First-principles data

formula  space group  system  observed  functional  result
B2 TiPt  Pm-3m  -  -  DFT-r2SCAN  TDDFT absorption depth at 30.4 nm 6.8 nm; TDDFT absorption depth at 58.4 nm 7.3 nm; 30.4 nm reflectivity calculated with time-dependent DFT 3.18 %; 58.4 nm reflectivity calculated with time-dependent DFT 12.4 %
Pd5Tl2Se2  #123  -  -  r2SCAN+rVV10  volume 19 Å³/atom
ScCoSi3  #65  -  -  DFT-PBE  volume 15 Å³/atom
ThPtSi  #109  -  -  DFT-r2SCAN  solar-weighted absorptance of a planar surface 51 %; −Re(ε)/Im(ε) at a wavelength of 633 nm 0.00; reflectance at 633 nm 40 %; daylight transmittance at a film thickness of 10 nm 31 %
KWO2N  #99  -  -  DD-r2SCANH with spin-orbit coupling  calculated energy band gap 3.4 eV
CaPbO2  #15  -  -  DFT-r2SCAN  volume 16 Å³/atom
CsPd5TlTe2  #187  -  -  r2SCAN+rVV10  formation energy -0.4 eV/atom
Li6BaAl  #166  element: Ba  -  PBEsol, harmonic  lowest non-acoustic phonon frequency at Γ using the PBEsol functional (negative values denote imaginary modes) 48 cm⁻¹; ω_max(Γ) (PBEsol, no NAC) 383 cm⁻¹; lowest phonon frequency at cell-doubling q-points (PBEsol, negative if imaginary) -6 cm⁻¹; highest phonon frequency calculated with PBEsol 397 cm⁻¹
LiBeBr3  #20  -  -  r2SCAN+rVV10  wavenumber of the softest optical phonon 42 cm⁻¹; maximum zone-center phonon frequency with LO-TO splitting 572 cm⁻¹; summed width of the hyperbolic frequency windows 230 cm⁻¹; frequency of the softest polar mode 302 cm⁻¹
ZrGeO4  #113  -  ZrGeO4 (I41/a): volume 10.41 Å³/atom (diffraction)  DFT-PBE  volume 11 Å³/atom
SrPd2Ge2  #139  -  -  r2SCAN, from the optical spectrum  Drude plasma frequency 5.45 eV
ZrCl4  Cmmm  temperature: 600, bands: hse06, doping: 20  -  Boltzmann transport at a constant relaxation time (r2SCAN's bands fitted to HSE06's, with spin-orbit coupling)  constant-relaxation-time thermoelectric power for 10²⁰ holes/cm³ at 600 K 370 μV/K; hole conductivity effective mass m*_c (p = 10²⁰ cm⁻³, T = 600 K) 2.58 m0; p-type N_v*K* at 600 K and a carrier density of 10²⁰ cm⁻³ 2.0; maximum p-type power factor at 600 K (τ = 10 fs) 31.4 μW/(cm K²); p-type PF_max (best axis, 600 K, τ = 10 fs) 62.2 μW/(cm K²); best-to-worst-axis S²σ ratio at 600 K, at the hole concentration that maximizes the best-axis S²σ 4.8